Calculated properties

1. trirutile-type magnesium tantalate (001) surface, d_slab = 9.2 Å: PBEsol electron affinity 5.00 eV
2. tungstenite (tungsten disulfide) (space group P6_3/mmc, No. 194), two-dimensional (2D) nanosheet, 5 monolayers: HSE06@PBE electron affinity 3.74 eV; vs measured: WS2 (R3m): electron affinity = 3.62 eV (film, 1 layer, inverse photoemission with UPS)
3. hafnium silicate (110) surface (space group I4_1/amd, No. 141), d_slab = 9.3 Å: PBE electron affinity 3.30 eV
4. ordered Cd0.5Zn0.5O (11-20) surface (space group R3m, No. 160), d_slab = 5.0 Å: PBE+D3(BJ) electron affinity 4.28 eV